DFT results

Q: What does HSE06+D3 give for gamma′-GaSe in R-3m?
A: The energy of formation is -0.67 eV per atom.
As measured, GaSe (phase not stated) has a formation enthalpy of -146.4 kJ/mol (298 K).

Task: estimate the an optimally tuned hybrid with spin-orbit coupling result for CaBiO2Br in I4mm.
Answer: computed band gap 3.99 eV

Task: estimate the r²SCAN result for RbRuIO6 in Imma.
Answer: largest atomic moment 0.91 μB, magnetisation 0.00 T and lead of parallel spins over the best other order -136.3 meV per magnetic atom

Q: What does r²SCAN give for KNO2 in Cm?
A: The volume is 18.1 Å³ per atom.
Experiment gives it a volume of 18.41 Å³/atom (diffraction).

Q: What does r²SCAN give for U2CoOs in C2?
A: The volume is 16.8 Å³ per atom.

Q: What does r2SCAN+U give for MgNiF5 in C2/c?
A: The net moment is 0.00 μB per atom.

Task: estimate the GW (G₀W₀@HSE06) result for LiHfIrSn in F-43m (start: HSE06).
Answer: computed band gap 2.26 eV

Task: estimate the r²SCAN result for MnFeRuSb in F-43m.
Answer: largest atomic moment 3.59 μB, magnetisation 0.00 T, size of the spin polarisation at Fermi level 0.0 % and lead of parallel spins over the best other order -67 meV per magnetic atom

Task: estimate the r²SCAN result for Th3Zn2Sn4 in I-42d.
Answer: density 9.21 g/cm³, energy above competing phases 49 meV/atom, cohesive energy 4.27 eV/atom and states at Fermi level 0.19 per eV per atom

Q: What does GGA-PBE give for TaRuP in Pnma?
A: The volume is 14.2 Å³ per atom.

Task: estimate the r²SCAN result for Th2Ta6O19 in P63/m (treated as non-magnetic).
Answer: volume 13.1 Å³ per atom

Task: estimate the r²SCAN result for MgRuSi in P-62m.
Answer: density 5.87 g/cm³, cohesive energy 4.68 eV/atom and states at Fermi level 0.414 per eV per atom

Task: estimate the HSE result for GaAsO4 in I41md.
Answer: computed least direct gap 2.39 eV

Task: estimate the r²SCAN result for Tl2Ge(BO3)2 in R-3m.
Answer: density 6.56 g/cm³, energy above competing phases 84 meV/atom and cohesive energy 5.26 eV/atom

Task: estimate the r2SCAN+U result for Na3Fe6O10 in P1.
Answer: volume 10.8 Å³ per atom

Q: What does r²SCAN give for NaZn2InSn in P4/nmm?
A: The energy of formation is -0.07 eV per atom.

Task: estimate the r²SCAN result for SrEuNb2O6 in Imm2.
Answer: volume 13.0 Å³ per atom

Q: What does r2SCAN+U give for Fe2O3 in C2?
A: The energy of formation is -1.63 eV per atom.
Measurements on Fe2O3 (R-3c) find a formation enthalpy of -824.2 kJ/mol, or -1.708 eV/atom.

Q: What does r²SCAN give for CaO4H4(O2) in P-1 (treated as non-magnetic)?
A: The volume is 11.1 Å³ per atom.

Q: What does r²SCAN give for Cs4P2O7 in C2/m?
A: The volume is 20.3 Å³ per atom.

Q: What does GGA-PBE give for Ta2CoB2 in P4/mbm?
A: The net moment is 0.00 μB per atom.

Q: What does HSE give for BaGa2SiTe6 in P1?
A: The computed band gap is 1.87 eV.

Q: What does r²SCAN give for Gd5Sn3 in P63/mcm?
A: The largest atomic moment is 7.39 μB, the magnetisation is 1.87 T, the size of the spin polarisation at Fermi level is 82 % and the lead of parallel spins over the best other order is 60 meV per magnetic atom.

Task: estimate the r²SCAN result for NiIn2Sn in Cmcm.
Answer: volume 21.4 Å³ per atom